First-principles data

1. CdZnSeTe (space group P3m1), (11-20) surface, 8.5 Å film: PET-OMAD-S+D3(BJ) (machine-learned potential) surface formation energy 0.38 J m⁻²
2. GaAlAsP (space group I2<sub>1</sub>2<sub>1</sub>2<sub>1</sub>): GFN1-xTB (tight binding) incompressibility 65 GPa
3. TiSnS<sub>2</sub>Se<sub>2</sub> (space group P3m1), substitutional Bi on the Sn site (Bi<sub>Sn</sub>), 1 in every 4 substituted: optB88-vdW DOS near E<sub>F</sub> (about ±0.4 eV) 0.249 states/eV per atom
4. (010)-oriented Ta<sub>2</sub>NbTe<sub>6</sub> surface (space group Cm), slab thickness = 3.6 Å: PBE E<sub>vac</sub> − E<sub>F</sub> 4.76 eV
5. ordered Ge<sub>0.375</sub>Si<sub>0.625</sub> (space group R3m), neutral Ge vacancy (V<sub>Ge</sub>) (site 3 of 3), supercell of 32 atoms, under germanium-rich conditions: PBEsol (remark: doubtful) E<sub>f</sub> 3.14 eV
6. Ga5Al3N8 (space group P3m1): PBE a 3.184 Å, c lattice constant 20.67 Å
7. ordered Ga<sub>1.5</sub>Al<sub>0.5</sub>O<sub>3</sub> (space group R3): HSE06 calculated maximum gap around the Fermi energy 5.290 eV, calculated energy gap between occupied and unoccupied states 5.290 eV; vs lab value: Ga1.5Al0.5O3 (alloy, monoclinic beta, C2/m): band gap = 5.15 eV (film, XPS energy loss onset)
8. CaH2O2 (space group P-3m1), sheet, 1 layer: PBE+D3(BJ) electron affinity χ 1.19 eV
9. PbSnO<sub>2</sub> (space group P4/nmm), two-dimensional (2D) nanosheet, 4-layer: PBE+D3(BJ) electron affinity χ 3.93 eV
10. (001)-oriented Cu<sub>3</sub>Zn<sub>2</sub> surface (space group Immm), slab thickness = 6.7 Å: PET-OMat-S (machine-learned potential) surface formation energy 1.57 J m⁻²
11. Pt<sub>3</sub>PdSi<sub>4</sub> (space group Pm), substitutional Zn on the Pt site (Zn<sub>Pt</sub>) (site 2 of 3), 1 in every 12 substituted: PBEsol DOS near E<sub>F</sub> (about ±0.4 eV) 0.273 states/eV per atom
12. Ti<sub>2</sub>S<sub>2</sub>Se (space group P-3m1), two-dimensional (2D) nanosheet, 2-layer: LDA (remark: doubtful) DOS near E<sub>F</sub> (about ±0.2 eV) 0.684 states/eV per atom
13. CdPbO<sub>2</sub> (space group P2<sub>1</sub>/m): SCAN (remark: doubtful: it includes the strain energy of another functional's geometry) formation energy from the elements -1.08 eV per atom
14. SrCd2P2 (space group P-3m1), (0001) surface, 22.0 Å film: PBE calculated minimum direct band gap 0.701 eV; vs lab value: SrCd2P2 (P-3m1): band gap = 1.29 eV (a direct gap, at 298 K, by photoluminescence, on a powder)
15. (10-10)-oriented Pb<sub>3</sub>S<sub>2</sub>Se surface (space group P-3m1), slab thickness = 7.3 Å: TPSS electron affinity χ 4.00 eV
16. Ga2SeS (space group R3m), sheet, 1 layer: PBE+D3(BJ) ⟨d<sub>NN</sub>⟩ 2.420 Å, thickness t measured between outermost atomic centres 4.750 Å, a 3.691 Å
17. WMoO4 (space group P-6m2), neutral O interstitial, 24-atom cell, from the pure elements: PBEsol (remark: doubtful: it includes the strain energy of another functional's geometry) E<sub>f</sub> 2.66 eV
18. Sb<sub>2</sub>SeTe<sub>2</sub> (space group R3m): r2SCAN+D3(BJ) mean atomic volume 30.6 A^3/atom; vs lab value: Sb2SeTe2 (R-3m): volume = 30.32 Å³/atom (302 K, diffraction)
19. Hf<sub>2</sub>CN (space group P-3m1), neutral Hf vacancy (V<sub>Hf</sub>), 36-site supercell, all Δμ = 0 relative to the elemental phases: BLYP (remark: doubtful: it includes the strain energy of another functional's geometry) E<sub>f</sub> 4.88 eV
20. (11-20)-oriented Ge<sub>3</sub>C surface (space group P3m1), slab thickness = 8.9 Å: LDA surface formation energy 0.61 J m⁻²
21. (100)-oriented NbAs surface (space group I4<sub>1</sub>md), slab thickness = 6.9 Å: HSE06 E<sub>vac</sub> − E<sub>F</sub> 4.74 eV
22. (010)-oriented ZrSiN<sub>2</sub>O surface (space group Cc), slab thickness = 11.5 Å: PBE electron affinity χ 3.51 eV
23. Ba<sub>2</sub>SrCaSn<sub>4</sub>O<sub>12</sub> (space group I4/mmm): MACE-MPA-0+D3(BJ) (machine-learned potential) highest Γ-point phonon frequency of the simulation cell 786.6 cm^-1
24. spinel CdAl<sub>2</sub>Se<sub>4</sub>, substitutional As on the Se site (As<sub>Se</sub>), dopant: As, 3.12%: PBEsol a 10.82 Å, mean dopant–neighbour distance over the 4 closest atoms 2.535 Å, volume change per atom 0.079 %